A neutral B interstitial in Ta2NbN3 (P63/mmc) (48-atom cell) was studied in TM, where its density of states within about 0.4 eV of the Fermi level equals 0.302 states/eV per atom.
Within DFT (PBEsol), K4 Se4 Th1 (P-1) is found to have a volume of 36.1 Å³ per atom.
Ru2 Y3 Zn1(110) (P4/mmm) (7.2 Å film) was studied in r2SCAN meta-GGA, where its mean distance to the nearest neighbour equals 2.876 Å, its distance between the film's outermost nuclei equals 4.940 Å and its shortest distance between two atoms equals 2.741 Å.
TaSe4 (P4/mcc) was studied in MACE-MPA-0 (machine-learned potential), where its volume equals 23.0 Å³ per atom.
Within HISS, Cu1 Ga2 Ti6 (P-62m) is found to have a density of states within about 0.4 eV of the Fermi level of 0.681 states/eV per atom.
Within HSE06 hybrid DFT, Cs3 Fr1 H4 O4 (P1) is found to have a shear modulus (Hill average) of 5.94 GPa, a Young's modulus (Hill average) of 15.28 GPa, an energy of mixing from FrHO and CsHO in the Cmc21 structure of 0.885 meV/atom, a Poisson's ratio (Hill average) of 0.285, a longitudinal speed of sound in a polycrystal of 2.025 km/s and a transverse speed of sound in a polycrystal of 1.110 km/s.
V substituting for Ti in TiMo2Si2C5 (R3m) (1 in 4) was studied in r2SCAN meta-GGA, where its substitution energy equals 0.36 eV.
Within OFR2, Al1 As1 Ge1 Sr2 (P2_1/m) (remark: doubtful: it includes the strain energy of another functional's geometry) is found to have a formation energy of -0.77 eV per atom.
Within DFT (PBEsol), the (10-10) surface of MgZrAl (P-62m) (13.6 Å film) is found to have a surface energy of 1.61 J/m².
Within r2SCAN+SOC, Y2Ru4BCP2 (C2/m) is found to have a formation energy of -0.82 eV per atom.
The (110) surface of Ca3Zn2Ga (P4/mmm) (5.1 Å film) was studied in DFT (PBEsol), where its work function equals 2.85 eV.
Mo1 Se8 Ta1 W2 (Cm) was studied in r2SCAN+D3(BJ)-ATM, where its density of states within about 0.4 eV of the Fermi level equals 0.253 states/eV per atom.
Co4 Ga1 Mn2 V1 (Amm2) was studied in DFT (PBEsol) (remark: doubtful: it relaxed to a cell whose proportions differ from the given one's by over 8%), where its volume equals 11.3 Å³ per atom.
Within sX-LDA, a two-dimensional crystal of Al2 Mg2 S3 Te2 (P-3m1) (1 layer) is found to have a calculated smallest direct gap of 3.427 eV.
Pd2 Y3 Zn1(10-10) (P-3m1) (8.5 Å film) was studied in r2SCAN meta-GGA, where its work function equals 3.27 eV.
Within DFT (PBEsol), La substituting for Sr in Sr2PtNiO6 (R-3) (1 in 6) (remark: doubtful) is found to have a substitution energy of -3.02 eV.
Within DFT (PBEsol), Mo5 Nb6 Ti1 (Immm) is found to have a density of states within about 0.4 eV of the Fermi level of 0.890 states/eV per atom.
Within DFT (PBEsol), a neutral vanadium-site vacancy (v_{V}) in Al8 Sc1 V4 (I4/mmm) (26-atom cell, from the pure elements) is found to have a formation energy of 1.91 eV.
Within r2SCAN meta-GGA, a neutral K-site vacancy (V_{K}) in Au1 K3 Se2 (R-3c) (24-atom cell, from the pure elements) is found to have a formation energy of 3.18 eV.
CeCoGe3 (I4mm) was studied in DFT (PBEsol), where its volume equals 17.4 Å³ per atom. Experimentally, it has a volume of 18.34 Å³/atom (diffraction).
Within rVV10, Br1 Rh1 Te1 (C2/m) is found to have a bulk modulus of 38 GPa.
Within HSE06 hybrid DFT, the (100) surface of In4GaNAs4 (I-4) (4.5 Å film) is found to have a calculated smallest direct gap of 1.139 eV.
A neutral Bi-on-Ag antisite (Bi_{Ag}) in Ag2 Bi1 F8 Sr1 (P-1) (36-atom cell) was studied in HISS, where its density of states within about 0.4 eV of the Fermi level equals 0.324 states/eV per atom.
A neutral Sc-on-Si antisite in Sc6Si2Te3Se (P-1) (36-atom cell, from the pure elements) was studied in DFT (PBEsol) (remark: doubtful: the cell, or its vacuum, may be too small for this result), where its formation energy equals 3.41 eV.